Simulation summary

With r²SCANh, we obtain for ferric oxide (C2/m) an energy of formation of -1.8 eV/atom. Measurements on Fe2O3 (hematite, R-3c) find a formation enthalpy of -824.4 kJ/mol (298 K).

Calculations on MnRuF6 (R-3) with r2SCAN meta-GGA yield an energy of formation of -2.4 eV/atom.

With GGA-PBE, we obtain for Be₅Li₂H₁₂ (C2) an energy of formation of -0.1 eV/atom.

With r²SCANh, we obtain for CrMg₃S₄ (I4/mcm) an energy of formation of -1.5 eV/atom.

Calculations on AuAgF₇ (Imma) with GGA-PBE yield an energy of formation of -1.0 eV/atom.

Calculations on SnLu₂Te₄ (P2/c) with r²SCAN+rVV10 yield an energy of formation of -1.2 eV/atom.

With r2SCAN meta-GGA, we obtain for EuIr4Al (Cmmm) an energy of formation of -0.4 eV/atom.

With HSEsol, we obtain for gold(I) sulfide (Pn-3m) an energy of formation of -0.1 eV/atom.

Calculations on Rb2Be2Si2O7 (Pnn2) with r2SCAN meta-GGA yield an energy of formation of -2.8 eV/atom.

Calculations on LaCaSbBr₂ (P2₁/m) with GGA-PBE yield an energy of formation of -1.7 eV/atom.

With r2SCAN meta-GGA, we obtain for ReWScBa₄O₁₂ (R3m) an energy of formation of -2.9 eV/atom.

Calculations on Cd₄Pd₂Tb (I4/mmm) with r2SCAN meta-GGA yield an energy of formation of -0.4 eV/atom.

Calculations on GaCuGeS₄ (I-4) with HSEsol yield an energy of formation of -0.6 eV/atom.

Calculations on ScKBr₄ (P-1) with r2SCAN meta-GGA yield an energy of formation of -2.0 eV/atom.

Calculations on LiBeN (I-4) with r2SCAN meta-GGA yield an energy of formation of -0.9 eV/atom.

With HSE06 hybrid DFT, we obtain for Mn₂BeO₄ (Pnma) an energy of formation of -2.1 eV/atom.

With r2SCAN meta-GGA, we obtain for SnOsSc₂ (P4/mmm) an energy of formation of -0.6 eV/atom.

Calculations on Ni₂Te₃ (P6₃/mmc) with r2SCAN meta-GGA yield an energy of formation of -0.2 eV/atom.

With r2SCAN meta-GGA, we obtain for TmScF6 (P-6) an energy of formation of -4.4 eV/atom.

Calculations on cerium phosphate (Cmcm) with r²SCAN+U yield an energy of formation of -3.4 eV/atom. Measurements on CePO4 (P21/c) find a formation enthalpy of -3.392 eV/atom (powder, 298 K, oxide melt solution calorimetry).

Calculations on Li2CrMoS4 (P2/m) with r2SCAN meta-GGA yield an energy of formation of -1.2 eV/atom.

Calculations on PtTeCl (P2₁/c) with r²SCAN+D4 yield an energy of formation of -0.3 eV/atom.

With r²SCAN+rVV10, we obtain for BeRbAs (C2/m) an energy of formation of -0.5 eV/atom.

Calculations on CdPd₂Sm₂ (P4/mbm) with r2SCAN meta-GGA yield an energy of formation of -0.8 eV/atom.

Calculations on TlY₂N (P6₃/mmc) with r2SCAN meta-GGA yield an energy of formation of -1.2 eV/atom.

Calculations on PtZnO₃ (R-3) with HSE06 hybrid DFT yield an energy of formation of -0.9 eV/atom.

Calculations on WK₃P₃ (C2/m) with GGA-PBE yield an energy of formation of -0.4 eV/atom.

Calculations on NbNa₃Se₄ (R3c) with GGA-PBE yield an energy of formation of -1.0 eV/atom.

Calculations on Cr₂KSbO₆ (P6₃/mcm) with r2SCAN meta-GGA yield an energy of formation of -2.1 eV/atom.

With GGA-PBE, we obtain for IrZrSi (Pnma) an energy of formation of -1.1 eV/atom.

Calculations on Ti₂Cl (P-3m1) with rev-vdW-DF2 yield an energy of formation of -0.8 eV/atom.

With PBE0, we obtain for cubic perovskite barium metasilicate (Pm-3m) an energy of formation of -2.6 eV/atom. In experiments on BaSiO3 (P212121), the formation enthalpy is -1623.6 kJ/mol, or -3.3655 eV/atom (298 K).